First-principles data

r2SCAN+rVV10 run on InSb₂Te₄ in R3̄m, no. 166 finished: energy barrier for interlayer sliding = 2.42 meV/Å², barrier height for layer gliding (at the higher-barrier gap where there are two) = 2.42 meV/Å²
DFT-HSE06 run on Ag11CrV12F72 in C2/m finished: theoretical Eg = 0.1 eV
DFT-r2SCAN run on ScNiSr₂PO₃ in P4/nmm, no. 129 finished: ρ_calc = 4.79 g/cm3, energy above the lowest-energy combination of other phases = -8 meV/atom, E_coh = 5.65 eV atom⁻¹, DOS at EF = 0.18 per eV per atom
r2SCAN+rVV10 run on ScTeSe in P1̄, no. 2 finished: bulk modulus B0 = 53 GPa
DFT-r2SCAN run on TbNaSi₂O₆ in P1̄, no. 2 (remark: 4f moments left out) finished: net magnetization = 0.0 μB per atom
DFT-r2SCAN run on yttrium cobalt germanide (YCo₂Ge₂) in I4/mmm, no. 139, (103)-oriented surface, spin-restricted finished: workfunction = 4.3 eV
DFT-r2SCAN run on wurtzite-stannite CdCu₂SiSe₄ finished: electronic dielectric permittivity εel (r2SCAN meta-GGA) = 8.15
r2SCAN+rVV10 run on AlCdSbTe in R3m, no. 160 finished: modulus of rigidity = 22 GPa, elastic modulus (E) = 58 GPa
DFT-r2SCAN run on intermetallic Au₉Sn in C2/m, no. 12, (311̄)-oriented surface finished: r2SCAN molecular adsorption energy of H₂O = -0.25 eV
DFT-r2SCAN run on intermetallic GdNi₄In in F4̄3m, no. 216, (110)-oriented surface finished: workfunction = 4.0 eV
DFT-r2SCAN run on WYBaNaO₆ in F4̄3m, no. 216 finished: net magnetization = 0.0 μB per atom
r2SCAN+rVV10 run on potassium mercury chloride (K₆HgCl₈) in Fm3̄m, no. 225, (100)-oriented surface finished: electron affinity (semilocal DFT) = 3.03 eV, ionization potential (semilocal DFT) = 6.31 eV
rev-vdW-DF2 run on tantalum sulfide (TaS₅) in P2₁/m, no. 11 finished: net magnetization = 0.0 μB per atom
a search for surface states (r2SCAN) run on titanium tungsten oxide (TiW₂O₈) in C2/c, no. 15 finished: theoretical extent of unoccupied surface states into the band gap = 0.02 eV, theoretical extension of filled surface states into the gap from the valence band edge = 0.05 eV, theoretical total extent of surface states into the band gap = 0.08 eV
r2SCAN+rVV10 run on silver platinum selenide (AgPt₂Se₄) in P2/m, no. 10 finished: ρ_calc = 8.77 g/cm3, energy above the lowest-energy combination of other phases = 32 meV/atom, E_coh = 4.07 eV atom⁻¹
r2SCAN+rVV10 run on copper mercury tin telluride (Cu₂HgSnTe₄) in I4̄2m, no. 121 finished: ρ_calc = 6.67 g/cm3, energy above the lowest-energy combination of other phases = 2 meV/atom, E_coh = 2.95 eV atom⁻¹, DOS at EF = 0.03 per eV per atom [observed: density = 6.66 g/cm³ (tetragonal, directly measured density)]
r2SCAN+rVV10 run on bismuth indium selenide (BiInSe) in Pnma, no. 62 finished: modulus of rigidity = 17 GPa, elastic modulus (E) = 42 GPa
GW (G0W0@r2SCAN) run on Ga2GeSe in I-42d, start: r²SCAN finished: theoretical Eg = 1.2 eV
r2SCANh run on yttrium bismuth gallium oxide (YBi₂₄Ga₇O₄₈) in Cm, no. 8 finished: volume per atom = 16 Å³/atom
r2SCAN+rVV10 run on In₇PdHg₁₆Ag₈Se₃₂ in P1, no. 1 finished: bulk modulus B0 = 46 GPa
the study of adsorption in HSE06 (starting from r2SCAN's structures) run on yttrium hafnium oxide (Y₂HfO₅) in Cmcm, no. 63, (110)-oriented surface finished: DFT-HSE06 adsorption energy of atomic fluorine = 1.16 eV
r2SCAN+rVV10 run on GeSiTe₃ in P1, no. 1 finished: heat of formation = -0.1 eV atom⁻¹
DFT-r2SCAN run on D03 GaFe₃ finished: volume per atom = 12 Å³/atom [observed: GaFe3 (Pm-3m): volume = 12.45 Å³/atom (diffraction)]
DFT-PBEsol run on yttrium magnesium nickel germanide (YMgNi₂Ge₂) in P3̄m1, no. 164 finished: theoretical Eg = 0.0 eV
r2SCAN+rVV10 run on intermetallic Tb₆FeBi₂ in P6̄2m, no. 189 (remark: 4f moments left out; the magnetic order is undecided) finished: maximum local magnetic moment = 2.68 Bohr magnetons, saturation magnetization = 0.00 T, abs(P(EF)) = 0.00 %, lowest energy among non-FM spin configurations, referenced to FM = -2 meV per magnetic atom
DFT-HSE06 run on ZnSrAsF in P4/nmm, no. 129 (remark: or more) finished: maximum effective mass of holes over all directions with the HSE06 hybrid functional = 50 m₀
DFT-r2SCAN run on rubidium triborate (RbB₃O₅) in P2₁2₁2₁, no. 19 finished: modulus of rigidity = 21 GPa, elastic modulus (E) = 50 GPa
DFT-r2SCAN run on calcium magnesium tantalum oxide (Ca₇MgTa₃₂O₈₈) in P312, no. 149 finished: heat of formation = -3.2 eV atom⁻¹
DFT-r2SCAN run on olivine-type Mn₂SiS₄ in Pnma, no. 62, (100)-oriented surface finished: surface energy = 0.3 J/m²
DFT-r2SCAN run on YIrSi3 in I4mm, (101) surface finished: surface energy = 1.4 J/m²
DFT-r2SCAN run on cubic perovskite SRO finished: maximum local magnetic moment = 1.17 Bohr magnetons, saturation magnetization = 0.40 T, abs(P(EF)) = 66 %, lowest energy among non-FM spin configurations, referenced to FM = 18 meV per magnetic atom [observed: SrRuO3 (Pnma): ordered moment = 1.4 μB (for Ru, neutron powder diffraction); SrRuO3 (orthorhombic, Pnma): saturation magnetisation = 0.25 T (0 K)]
r2SCAN+rVV10 run on bismuth gold sulfide (BiAuS₂) in P2₁/m, no. 11 finished: volume per atom = 28 Å³/atom